First-principles data

| crystal | space group | case | method | result | measured |
|---|---|---|---|---|---|
| Hf2TaN3 | I4/mmm | neutral missing N atom (v_N) | r2SCAN | change in total cell magnetization due to one vacancy 0.00 μB | - |
| Th3As5S | P21/c | (30-2) facet | r2SCAN | r2SCAN molecular adsorption energy of H2O -1.02 eV | - |
| SiSe2 | Ibam | - | r2SCAN | atomic volume 30.6 Å^3/atom | volume 28.28 Å³/atom (diffraction) |
| 9R-SiC | R3m | (11-20) surface, slab: large | the study of adsorption in HSE06+D4 (starting from r2SCAN's structures) | adsorption energy of hydrogen from HSE06 with the D4 dispersion correction -0.99 eV | - |